Crystal & Space group & Functional & Result & observed \\
\hline
MgRu & P4/mmm, #123 & r2SCAN & rigidity modulus 32 GPa; Young's modulus 88 GPa & - \\
Sc$_{8}$Co$_{7}$Rh & Pm$\bar{3}$m, #221 & r2SCAN & rigidity modulus 66 GPa; Young's modulus 165 GPa & - \\
CsDySb2Te5 & Pnma & r²SCAN+rVV10 & rigidity modulus 14 GPa & - \\
CsKAs & P4/mbm & r²SCAN+rVV10 & rigidity modulus 7 GPa; Young's modulus 16 GPa & - \\
Tb$_{2}$InGe$_{2}$ & P4/mbm, #127 & r2SCAN & rigidity modulus 37 GPa; Young's modulus 96 GPa & - \\
Mo$_{2}$O$_{3}$(PO$_{4}$)$_{2}$ & Pc, #7 & r²SCAN+U & rigidity modulus 29 GPa; Young's modulus 64 GPa & - \\
Ca$_{2}$ThN$_{2}$ & R$\bar{3}$m, #166 & r²SCAN+rVV10 & rigidity modulus 23 GPa; Young's modulus 62 GPa & - \\
Zn$_{3}$AsP & I4$_{1}$/acd, #142 & r²SCAN+rVV10 & rigidity modulus 35 GPa; Young's modulus 89 GPa & - \\
Mo$_{3}$Fe$_{2}$GaN & Fd$\bar{3}$m, #227 & r2SCAN & rigidity modulus 135 GPa; Young's modulus 343 GPa & - \\
LiAs$_{3}$O$_{8}$ & Cmmm, #65 & r2SCAN & rigidity modulus 118 GPa; Young's modulus 291 GPa & - \\
Tl$_{2}$Bi & P$\bar{3}$m1, #164 & PBEsol & rigidity modulus 10 GPa; Young's modulus 28 GPa & - \\
HgS & C2/c, #15 & r2SCAN & rigidity modulus 10 GPa; Young's modulus 26 GPa & - \\
AgScTe$_{2}$ & R$\bar{3}$m, #166 & r2SCAN & rigidity modulus 17 GPa; Young's modulus 46 GPa & - \\
Zr$_{5}$Cu$_{4}$ & I4/mmm, #139 & r2SCAN & rigidity modulus 43 GPa; Young's modulus 115 GPa & - \\
HfZrWC3 & P3m1 & PBEsol & rigidity modulus 205 GPa; Young's modulus 498 GPa & HfZrWC3 (alloy, Fm-3m): Young's modulus = 443 GPa (ultrasonic) \\
InGeAsS & P3m1 & r²SCAN+rVV10 & rigidity modulus 21 GPa; Young's modulus 51 GPa & - \\
ScAl$_{2}$N$_{3}$ & Pmn2$_{1}$, #31 & r2SCAN & rigidity modulus 106 GPa; Young's modulus 268 GPa & - \\
Be3Al2Si6O18 & P6/mcc & r2SCAN & rigidity modulus 79 GPa; Young's modulus 208 GPa & shear modulus = 79.2 GPa (beryl, single crystal, 298 K) \\
W$_{2}$ReC$_{3}$ & P$\bar{6}$2c, #190 & PBEsol & rigidity modulus 304 GPa; Young's modulus 736 GPa & - \\
GaGe$_{2}$Si$_{4}$As & I$\bar{4}$, #82 & r2SCAN & rigidity modulus 60 GPa; Young's modulus 143 GPa & - \\
Cs$_{2}$HgCd$_{3}$Te$_{5}$ & P$\bar{1}$, #2 & r2SCAN & rigidity modulus 7 GPa; Young's modulus 18 GPa & - \\
Al$_{10}$As$_{4}$S$_{9}$ & R3, #146 & r²SCAN+rVV10 & rigidity modulus 30 GPa; Young's modulus 74 GPa & - \\
Hf$_{2}$TiRhIr$_{2}$BiSb$_{2}$ & I$\bar{4}$m2, #119 & r2SCAN & rigidity modulus 66 GPa; Young's modulus 173 GPa & - \\
Tl$_{2}$PdAs$_{4}$Se$_{8}$ & P$\bar{1}$, #2 & r²SCAN+rVV10 & rigidity modulus 10 GPa; Young's modulus 25 GPa & - \\
LuCuO$_{3}$ & P$\bar{1}$, #2 & r²SCAN+U+rVV10 & rigidity modulus 67 GPa; Young's modulus 176 GPa & - \\
Sc$_{2}$TcCu & Fm$\bar{3}$m, #225 & r²SCAN+rVV10 & rigidity modulus 55 GPa; Young's modulus 143 GPa & - \\
Ba$_{2}$Pt$_{2}$PbGe & P2$_{1}$, #4 & r2SCAN & rigidity modulus 18 GPa; Young's modulus 48 GPa & - \\
KTlGa2Te3 & P2/m & r²SCAN+rVV10 & rigidity modulus 14 GPa; Young's modulus 35 GPa & - \\
Ir1 Os1 Si2 Ta2 & Pmc21 & r2SCAN & rigidity modulus 127 GPa; Young's modulus 330 GPa & - \\
MgNiB$_{8}$O$_{14}$ & Amm2, #38 & r²SCAN+U & rigidity modulus 142 GPa; Young's modulus 353 GPa & - \\
Pa$_{4}$Ru$_{7}$As$_{6}$ & Im$\bar{3}$m, #229 & r2SCAN & rigidity modulus 88 GPa; Young's modulus 229 GPa & - \\
Cu2ZnNiO4 & P4122 & r²SCAN+U & rigidity modulus 71 GPa; Young's modulus 186 GPa & - \\